DFT results

Formula; Symmetry; Case; Method; Result; experiment
cesium dibromochloride (CsBr₂Cl); P4/mmm, no. 123; -; PBEsol; "lattice constant a 4.796 Å; lattice constant c 8.007 Å; density 2.959 g/cm³; mean distance to the nearest neighbour 2.747 Å"; -
Ni₃Ag₃Sn₂; Pm, no. 6; -; PBEsol; "lattice constant a 6.626 Å; lattice constant b 3.046 Å; lattice constant c 6.674 Å; density 9.104 g/cm³; mean distance to the nearest neighbour 2.501 Å; β of the conventional cell 93.61 °"; -
ZrTiN₂O; Cm, no. 8; at 10 GPa; PBEsol; "lattice constant a 12.95 Å; lattice constant b 3.134 Å; lattice constant c 7.876 Å; density 5.838 g/cm³; mean distance to the nearest neighbour 2.008 Å; shortest distance from N to its first shell of neighbours 1.902 Å"; -
willemite-II silicon nitride; -; -; PBE; "lattice constant a 6.488 Å; density 3.412 g/cm³; mean distance to the nearest neighbour 1.756 Å; shortest distance from N to its first shell of neighbours 1.756 Å; longest distance from N to its first shell of neighbours 1.756 Å"; Si3N4 (P63/m): density = 3.2 g/cm³ (ceramic, hot-pressed, >95% Si3N4)
Pt8GeSi7; Pm; -2.4% biaxial strain in the (001) plane; PBE; "lattice constant a 5.879 Å; lattice constant b 3.549 Å; lattice constant c 11.69 Å; density 12.46 g/cm³; mean distance to the nearest neighbour 2.437 Å; shortest distance from Si to its first shell of neighbours 2.406 Å"; -
HfTiS4; Cmmm; +4.5% biaxial strain in the (001) plane; PBE; "lattice constant a 8.825 Å; lattice constant b 8.903 Å; lattice constant c 3.469 Å; density 4.321 g/cm³; mean distance to the nearest neighbour 2.452 Å; shortest distance from Ti to its first shell of neighbours 2.408 Å"; -
MnP-type NiSi; Pnma; -1% uniaxial strain along [010]; PBE; "lattice constant a 5.218 Å; lattice constant b 3.308 Å; lattice constant c 5.655 Å; density 5.905 g/cm³; mean distance to the nearest neighbour 2.289 Å; shortest distance from Ni to its first shell of neighbours 2.289 Å"; "NiSi (Pnma): a = 5.173, b = 3.338, c = 5.605 Å (diffraction, on the paper's own axes); unstrained NiSi (B31 (MnP type), Pnma): density = 5.86 g/cm³"
ZrP; Fm-3m; at 2.5 GPa; r²SCAN; "lattice constant a 5.260 Å; density 5.576 g/cm³; mean distance to the nearest neighbour 2.630 Å; shortest distance from P to its first shell of neighbours 2.630 Å; longest distance from P to its first shell of neighbours 2.630 Å; change in volume -1.684 %"; "ZrP (NaCl type, Fm-3m) at ambient pressure: a = 5.27 Å; ZrP (α, Fm-3m) at ambient pressure: density = 5.43 g/cm³ (X-ray)"